How well do first-principles methods describe Ba2TiOF6 (Cc)?

Volume
- calculated, PET-OMat-S (machine-learned potential): 16.16 Å³/atom
- calculated, r²SCAN+U+rVV10: 15.09 Å³/atom
- calculated, GGA-PBEsol: 15.07 Å³/atom
- calculated, r²SCAN: 15.37 Å³/atom
- calculated, HSE: 15.61 Å³/atom
- calculated, GGA-PBE: 16 Å³/atom
- expt.: 15.49 Å³/atom (diffraction)